First-principles data

Within SevenNet-0 (machine-learned potential), a 2D sheet of SnS (remark: without LO-TO splitting) is found to have a highest zone-center phonon frequency of 239 cm⁻¹.

Within PBE, ZnSiSb2 in R3m (remark: without LO-TO splitting) is found to have a highest zone-center phonon frequency of 342 cm⁻¹.

Within PBE+D3(BJ), ZrSe2 in P-3m1 (remark: without LO-TO splitting) is found to have a highest zone-center phonon frequency of 250 cm⁻¹.

hcp Co (5 GPa) was studied in PET-OMat-S (machine-learned potential) (remark: without LO-TO splitting), where its highest zone-center phonon frequency equals 339 cm⁻¹.

Within LDA, BN in P-6m2 (remark: without LO-TO splitting) is found to have a highest zone-center phonon frequency of 1418 cm⁻¹. Experimentally, BN (hexagonal, AA' stacking, P63/mmc) has a highest zone-centre phonon of 1367 cm⁻¹ (infrared spectroscopy).

Within PET-OMat-S (machine-learned potential), SrMn2O4 in C2/c (remark: without LO-TO splitting) is found to have a highest zone-center phonon frequency of 606 cm⁻¹.

Within PET-MAD-S 1.6 (machine-learned potential), rock-salt TiN in Fm-3m ((001) in-plane biaxial strain of -1%) (remark: without LO-TO splitting) is found to have a highest zone-center phonon frequency of 562 cm⁻¹.

ordered Sc0.5In0.5N in R-3m ((0001) in-plane biaxial strain of -1.6%) was studied in PBEsol (remark: without LO-TO splitting), where its highest zone-center phonon frequency equals 600 cm⁻¹.

Ta4GeC3 in P-43m (+1.5% [001] uniaxial strain) was studied in vdW-DF (remark: without LO-TO splitting), where its highest zone-center phonon frequency equals 645 cm⁻¹.

Within PET-OMat-S (machine-learned potential), MnVP2 in P-3m1 (remark: without LO-TO splitting) is found to have a highest zone-center phonon frequency of 383 cm⁻¹.

rutile SnO2 in P4_2/mnm ((001) in-plane biaxial strain of +1.5%, no out-of-plane cell relaxation) was studied in rigid-ion Morse (force field) (remark: without LO-TO splitting), where its highest zone-center phonon frequency equals 815 cm⁻¹. As measured, unstrained SnO2 (rutile, P42/mnm) has a highest zone-centre phonon of 779.2 cm⁻¹ (powder, Raman).

Within PBEsol, NiAs-type NiSb (remark: without LO-TO splitting) is found to have a highest zone-center phonon frequency of 263 cm⁻¹.

Within PET-OMat-S (machine-learned potential), Ti2Zr3Al in R32 (remark: without LO-TO splitting) is found to have a highest zone-center phonon frequency of 288 cm⁻¹.

Within MACE-MPA-0 (machine-learned potential), SbTiO3 in R3m (remark: without LO-TO splitting) is found to have a highest zone-center phonon frequency of 439 cm⁻¹.

CsBiO2 in C2/c was studied in r2SCAN (remark: without LO-TO splitting), where its highest zone-center phonon frequency equals 567 cm⁻¹.

Within PET-OMAD-S (machine-learned potential), HfZrSi2O8 in C222 (+1% uniaxial strain along [100]) (remark: without LO-TO splitting) is found to have a highest zone-center phonon frequency of 883 cm⁻¹. In the lab, unstrained HfZrSi2O8 (alloy, I41/amd) shows a highest zone-centre phonon of 1014 cm⁻¹ (Raman spectroscopy).